According to DFT (PBEsol), ZnGa2GeN4 (Pm) (remark: without LO-TO splitting) has an ω<sub>max</sub>(Γ) of 762 cm^-1. At the r2SCAN+D3(BJ)+SOC level, Zr2Sb (P4/nmm) shows an electronic DOS in a window of about ±0.4 eV centered on the Fermi energy of 0.619 states/eV per atom. According to M08-HX, TiRhAs (F-43m) has a theoretical electronic band gap of 3.47 eV. According to DFT (r2SCAN), Cd1 O3 Sr2 (I4/mmm) (at p = 8 GPa) has a theoretical smallest valence-to-conduction band gap at the same k-point of 2.584 eV. At the hybrid DFT (HSE06) level, Cu1 In1 N1 Sc2 (P4/mmm) shows an electronic DOS in a window of about ±0.2 eV centered on the Fermi energy of 0.326 states/eV per atom. According to DFT (r2SCAN), Ag1 Bi1 O1 Te1 (Cmme) (at p = 1.5 GPa) has a mean atomic volume of 21.6 Å3/atom. According to PET-OMAD-S (machine-learned potential), Au3Cu (I4/mmm) (+2.4% biaxial strain in the (100) plane) has a mean atomic volume of 15.8 Å3/atom. In experiments on unstrained Au3Cu (Pm-3m), the volume is 17.07 Å³/atom (diffraction). At the DFT (r2SCAN) level, I3 Li7 O2 (I4/mmm) shows a mean atomic volume of 17.0 Å3/atom.